Crystal & Symmetry & Case & measured & Functional & Remark & Result \\
\hline
ScY$_{3}$O$_{6}$ & P3m1 & substitutional nitrogen on the oxygen site (next to 4 Y), substitution level 1/18 & - & HSEsol & - & calculated largest gap near E$_{F}$ 2.737 eV; calculated E$_{gap}$ (HOMO-LUMO) 1.928 eV; net spin magnetic moment per cell 1 μB; largest atomic spin magnetic moment 0.517 μB \\
germanium diselenide (GeSe$_{2}$) & Fdd2 & - & GeSe2 (amorphous): optical gap = 2.2 eV (optical absorption) & optB88-vdW & - & calculated band-gap energy 1.35 eV \\
Cr$_{2}$Nb$_{2}$CN & P4mm & - & - & PET-OMat-S (machine-learned potential) & - & bulk modulus B 256 GPa \\
titanium nitride (TiN) & Immm & neutral oxygen in an interstitial position, biaxial ε$_{∥}$ = +1% on (110), 32 atoms/cell & - & PBEsol & - & maximum atomic displacement in the host lattice 0.296 angstrom \\
KNaSbNbO$_{6}$ & F$\bar{4}$3m & neutral sodium-on-niobium antisite, relative to the pure elements, supercell of 40 atoms & - & SCAN & doubtful: it includes the strain energy of another functional's geometry & formation energy 13.36 eV \\
Zn$_{3}$CdS$_{3}$Se & Cm & neutral sulfur vacancy (site 3 of 3), biaxially strained by +1.6% in the (001) plane (ordered-cell indices), supercell of 32 atoms & - & PBE & - & average outward movement of the atoms coordinating the defect site -0.093 angstrom; maximum atomic displacement in the host lattice 1.080 angstrom \\
Co$_{2}$LiO$_{4}$ & P2/m & substitutional iron on the cobalt site (site 2 of 2), Fe doping level: 25% & - & r2SCAN & - & DOS near E$_{F}$ (about ±0.4 eV) 0.333 states/eV per atom; electron spin polarization in an energy window around E$_{F}$ -56.52 %; net spin magnetic moment per cell 2.995 μB; largest atomic spin magnetic moment 2.292 μB \\
WGeSi & Cmcm & neutral tungsten vacancy, relative to the pure elements, supercell of 36 atoms & - & PBE & doubtful: it includes the strain energy of another functional's geometry & formation energy 1.66 eV \\
SnGe$_{3}$Si$_{8}$ & P3m1 & neutral germanium vacancy (site 2 of 3), 36-site supercell & - & HSE06 & doubtful: the moment doesn't fit the electron count, so bands are partly filled on this k-mesh & calculated E$_{gap}$ (HOMO-LUMO) 0.000 eV; net spin magnetic moment per cell 0.500 μB; largest atomic spin magnetic moment 0.066 μB \\
YSc5N6 & C2/m & (100) surface, 4.8 Å film & - & LDA & - & calculated band-gap energy 0.00 eV \\
B3 zinc oxide & - & neutral oxygen vacancy, O-rich limit, 32-atom supercell & - & LDA & doubtful: it includes the strain energy of another functional's geometry & formation energy 4.74 eV \\
In2PSb & R3m & (11-20) surface, 8.9 Å film & - & RPBE & - & calculated minimum direct band gap 0.922 eV \\
Zr$_{4}$CN$_{3}$ & P4/mmm & neutral nitrogen vacancy (site 2 of 2), biaxial ε$_{∥}$ = +2.4% on (001), 32 atoms/cell & - & PBEsol & - & average outward movement of the atoms coordinating the defect site 0.101 angstrom; maximum atomic displacement in the host lattice 0.113 angstrom \\
Ga$_{5}$AlP$_{6}$ & P31m & - & - & GFN1-xTB (tight binding) & - & V/N 22.3 A^3/atom \\
In$_{5}$Mg & P$\bar{6}$2m & - & - & PET-OMAD-S (machine-learned potential) & - & V/N 24.7 A^3/atom \\
ZrHfC & Pmn2$_{1}$ & (100) face, 5.0-Å-thick slab & - & r2SCAN & doubtful: it includes the strain energy of another functional's geometry & E$_{surf}$ 2.67 J/m2 \\
antifluorite Li2Se & Fm-3m & (111) surface, 6.9 Å film & - & PET-MAD-S 1.6 (machine-learned potential) & - & E$_{surf}$ 0.35 J/m2 \\
PbCoNb & F$\bar{4}$3m & (110) face, 4.2-Å-thick slab & - & PBE & - & workfunction 4.11 eV \\
Ga$_{4}$Se$_{3}$S & Cm & freestanding sheet, 2-layer slab & - & r2SCAN+D3(BJ) & - & average nearest-neighbor distance 2.406 angstrom; out-of-plane distance between the outermost atoms 12.78 angstrom; average interlayer distance d 7.990 angstrom \\
GeSi$_{3}$ & P$\bar{4}$m2 & substitutional cobalt on the silicon site (next to 4 Si), substitution level 1/24 & - & LDA & doubtful: it includes the strain energy of another functional's geometry & substitution energy 1.49 eV \\
WTeS & C2/m & freestanding sheet, number of layers: 1 & - & r2SCAN & - & average electron effective mass 0.59 m_e \\
W$_{2}$TaN$_{3}$ & P$\bar{6}$2m & (10$\bar{1}$0) face, 8.6-Å-thick slab & - & PBE & - & calculated band-gap energy 0.00 eV \\
SnGeSi$_{2}$O$_{8}$ & P1 & - & - & PBEsol & doubtful: the cell and its end members may not have kept one structure & enthalpy of mixing ΔH$_{mix}$ from the Pc end members GeSiO$_{4}$ and SnSiO$_{4}$ 5.061 meV/atom \\
delta-tungsten mononitride & - & (11$\bar{2}$0) face, 10.0-Å-thick slab & - & PBE & - & DOS near E$_{F}$ (about ±0.2 eV) 0.471 states/eV per atom \\
A15 Nb3Sn & Pm-3n & - & NbSn0.3333 (alloy, Pm-3n): formation enthalpy = -21.59 kJ/mol (298 K, Knudsen effusion mass spectrometry at high temperature) & SCAN & - & ΔE$_{f}$ -0.26 eV atom⁻¹ \\
YBi3Se4 & Pm-3m & - & - & LDA & - & calculated band-gap energy 0.00 eV \\
WSSe & R3m & freestanding sheet, 2-layer slab & - & PBE+D3(BJ) & doubtful & valence band maximum below the vacuum level 4.35 eV \\
RhRu & C2/m & (001) face, 18.5-Å-thick slab & - & PBEsol & - & workfunction 4.71 eV \\
ZnHgTe$_{2}$ & R3m & - & - & RPBE & doubtful: the gap is so narrow that the bands may be crossed or inverted & calculated minimum direct band gap 0.044 eV \\
MoTiSi$_{2}$ & Pmn2$_{1}$ & (100) face, 5.9-Å-thick slab & - & PBE & - & E$_{surf}$ 1.89 J/m2 \\
rhombohedral antimony & - & (11$\bar{2}$0) face, 6.6-Å-thick slab & - & PBE & - & EA 4.40 eV \\
PtHfSi & Pnma & (010) face, 3.9-Å-thick slab & - & PBE & doubtful: it includes the strain energy of another functional's geometry & E$_{surf}$ 2.12 J/m2 \\